GW (G0W0@PBE) predicts that Al₃AsSb₂ [P3m1] has a calculated band gap Eg of 1.10 eV.
LDA gives 4H-zinc monosulfide (+2.4% isotropic strain within the (0001) plane) a strain energy of 10.77 meV per atom and an average in-plane stress (tensile positive) of 3.671 GPa.
MACE-MPA-0 (machine-learned potential) predicts that zinc blende scandium(III) nitride [F4̄3m] has an isotropic shear modulus μ (Hill approximation) of 40.68 GPa, a polycrystalline Young's modulus (Hill) of 111.4 GPa, an energy difference ΔE vs. the rock salt (B1) structure of 299.2 meV per atom, a Poisson's ratio (Hill) of 0.369, an aggregate compressional wave velocity VP of 7.680 km/s and a S-wave velocity of the polycrystalline material of 3.498 km/s.
PBE gives ordered Ta₀.₅Nb₀.₅Co₂ [P6̄m2] (ferromagnetic) a formation energy of -0.19 eV atom⁻¹.
HSE06 gives hexagonal tripotassium bismuthide [P6₃/mmc] (using the K₃Sb cell parameters) a calculated Eg^dir of 0.635 eV.
LDA predicts that β-gallium mononitride (+0.8% isotropic strain within the (001) plane) has an average high-frequency dielectric constant of 5.939. Experiment gives unstrained GaN (zinc blende, F-43m) an electronic permittivity of 5.35 (single crystal, 300 K).
WC predicts that GeHg₂SnO₅ [P3m1] (at a pressure of 4.5 GPa) has an average DOS within approximately ±0.2 eV of the Fermi level of 0.156 states/eV per atom.
PBEsol gives ordered Mg₀.₅Zn₀.₅O [Pm] (shear strain of +1.5% between the [001] and [010] directions) a ⟨dNN⟩ of 1.970 Å, a distance from zinc to the closest atom in its first coordination shell of 1.969 Å and a longest Zn bond length in the first coordination shell of 1.987 Å.
PW91 predicts that rock salt titanium(III) nitride (-2% uniaxial strain parallel to [001]) has a mean atomic volume of 9.5 Å³ per atom. When unstrained TiN (Fm-3m) is measured, the volume is 9.51 Å³/atom (diffraction).
PBE+D2 predicts that pyrite-type SnO2 [Pa-3] has a calculated band gap Eg of 0.56 eV. In experiments on SnO2 (rutile, P42/mnm), the band gap is 3.8 eV (powder, UV-vis-NIR diffuse reflectance).
PBE+D3(BJ) gives NbSnTe4 [P3m1] (on the lattice of VSnTe4) an average DOS within approximately ±0.2 eV of the Fermi level of 0.778 states/eV per atom.
LDA gives CdSn5O6 [Pmm2] (remark: doubtful) an average DOS within approximately ±0.4 eV of the Fermi level of 0.130 states/eV per atom.
PBE+U predicts that CoZnO₂ [P3m1] (P3m1 ordered phase, 50% dissimilar pairs) (remark: doubtful: it includes the strain energy of another functional's geometry) has a total energy with respect to the P3m1 configuration with 33% unlike-atom pairs of -5.311 meV per atom.
r2SCAN gives HfPdTi [Pnma] (at a pressure of 10 GPa) an average DOS within approximately ±0.4 eV of the Fermi level of 0.913 states/eV per atom.
PBEsol gives ordered Hf₀.₅Zr₀.₅O₂ [P4̄m2] (+3% [110] uniaxial strain, lateral dimensions fixed) a lowest ω_opt(Γ) (< 0 if imaginary) of 27.85 cm⁻¹ and an average high-frequency dielectric constant of 5.377.
LDA gives Ba₂SrCaTi₄O₁₂ [I4/mmm] (-2% isotropic strain within the (110) plane) a mean atomic volume of 11.4 Å³ per atom.
PBE+U predicts that rhodochrosite (MnCO3) [R-3c] has a formation energy of -2.01 eV atom⁻¹. In experiments on it, the formation enthalpy is -894.1 kJ/mol (298 K).
r2SCAN gives HfZrTi₂O₈ [C222] (+1% isotropic strain within the (100) plane) a mean atomic volume of 12.9 Å³ per atom.
revPBE predicts that WTa₃O₈ [Cmmm] has an average DOS within approximately ±0.4 eV of the Fermi level of 0.441 states/eV per atom.
optB88-vdW gives ordered In₀.₈Al₀.₂Sb [R3m] a calculated band gap Eg of 0.00 eV.
PET-MAD-S 1.6 (machine-learned potential) gives TiNb₅C₃N₃ [Cm] (-0.8% isotropic strain within the (010) plane) a mean atomic volume of 10.8 Å³ per atom.
PBEsol gives CSi₃ [P3m1] a crystallographic density Dx of 2.761 g/cm³, a ⟨dNN⟩ of 2.019 Å, a lattice constant a of 3.367 Å, a cell length c of 5.896 Å and a mean distance d_avg of the 4 nearest atoms from the C site of 1.990 Å.
PBEsol gives ordered HgTe₀.₅S₀.₅ [Fmmm] (at a pressure of 4 GPa) a mean atomic volume of 23.0 Å³ per atom.
PBEsol predicts that KLiH2O2 [Pm] has a formation energy of -1.44 eV atom⁻¹.
r2SCAN gives BaSrSnZrO₆ [Pmmm] a mean atomic volume of 14.1 Å³ per atom.
GFN1-xTB (tight binding) gives BAs (boron monoarsenide) [P6₃/mmc] (+1.5% uniaxial strain parallel to [112̄0]) (remark: without LO-TO splitting) a highest Γ-point phonon frequency of 845 cm⁻¹. Experimentally, unstrained BAs (zinc blende, F-43m) has a highest zone-centre phonon of 697.7 cm⁻¹ (single crystal, Raman spectroscopy).
GW (G0W0@PBE) predicts that 2H-aluminum monophosphide has a calculated Eg^dir of 3.260 eV. As measured, AlP (cubic, F-43m) has a smallest direct gap of 3.6 eV (4.2 K, at Γ point).
PET-OMat-S (machine-learned potential) predicts that W₃Nb₄ [R3m] (remark: without LO-TO splitting) has a highest Γ-point phonon frequency of 213 cm⁻¹.
r2SCAN gives Al₃As₂Sb [P3m1] (+1.5% isotropic strain within the (101̄0) plane) a cell length c of 10.29 Å, a crystallographic density Dx of 3.825 g/cm³, a ⟨dNN⟩ of 2.511 Å, a distance from aluminum to the closest atom in its first coordination shell of 2.486 Å, a longest Al bond length in the first coordination shell of 2.690 Å and a perpendicular strain ε⊥ along the (101̄0) normal of -0.902 %.
rev-vdW-DF2 gives TaAg3 [Pm-3m] (+3% uniaxial strain along [111]) an average DOS within approximately ±0.2 eV of the Fermi level of 1.918 states/eV per atom.
MACE-MPA-0 (machine-learned potential) gives Pd2GeSi [Pmc21] an isotropic shear modulus μ (Hill approximation) of 49.78 GPa, a polycrystalline Young's modulus (Hill) of 131.6 GPa, a Poisson's ratio (Hill) of 0.322, an aggregate compressional wave velocity VP of 4.758 km/s, a S-wave velocity of the polycrystalline material of 2.436 km/s and a Debye temperature derived from elastic moduli of 325.7 K.
revPBE gives CaMnTe₂ [C2/m] (-1.5% uniaxial strain parallel to [010]) a calculated band gap Eg of 0.80 eV.